Computed values

Calculations on cubic zirconium(III) nitride with rev-vdW-DF2 (remark: doubtful: it includes the strain energy of another functional's geometry) yield a heat of formation of -1.96 eV atom⁻¹. In the lab, ZrN (Fm-3m) shows a formation enthalpy of -368.4 kJ/mol (B1).
With PET-MAD-S 1.6 (machine-learned potential), we obtain for HfTaC2 (P4/mmm) a heat of formation of -0.93 eV atom⁻¹.
With PBE+D3(BJ), we obtain for ordered Ga0.2Al0.8P (R3m) (remark: doubtful: it includes the strain energy of another functional's geometry) a heat of formation of -0.54 eV atom⁻¹.
With BLYP, we obtain for hafnium(IV) silicate (Cmmm) (remark: doubtful: it includes the strain energy of another functional's geometry) a heat of formation of -2.98 eV atom⁻¹. Experimentally, HfSiO4 (I41/amd) has a formation enthalpy of -2050 kJ/mol (powder, 298 K, drop solution calorimetry).
With DFT (PBEsol), we obtain for SrSnO3 (Imma) (remark: doubtful: it includes the strain energy of another functional's geometry) a heat of formation of -2.29 eV atom⁻¹.
With rev-vdW-DF2, we obtain for Pt2TeSe3 (P2/m) (remark: doubtful: it includes the strain energy of another functional's geometry) a heat of formation of -0.34 eV atom⁻¹.
Calculations on Sn3SbAs2 (Immm) with DFT (PBE) yield a heat of formation of -0.02 eV atom⁻¹.
Calculations on ordered Sn0.375Si0.625 (P-43m) with PET-OMat-S (machine-learned potential) yield a heat of formation of 0.15 eV atom⁻¹.
With r2SCAN+D4, we obtain for gamma-indium(II) selenide (R3m) (remark: doubtful: it includes the strain energy of another functional's geometry) a heat of formation of -0.66 eV atom⁻¹. As measured, InSe (R3m) has a formation enthalpy of -118 kJ/mol (at 298 K).
With r2SCAN meta-GGA, we obtain for Au2CuSn3 (P-6m2) a heat of formation of -0.10 eV atom⁻¹.
Calculations on tungsten(IV) sulfide (P63/mmc) with PBE+D3(BJ) yield a heat of formation of -0.95 eV atom⁻¹. Measurements on WS2 (P63/mmc) find a formation enthalpy of -0.896 eV/atom (298 K).
Calculations on ordered Mg0.5Zn0.5SnO2 (Cmmm) with r2SCAN+rVV10 (remark: doubtful: it includes the strain energy of another functional's geometry) yield a heat of formation of -1.36 eV atom⁻¹.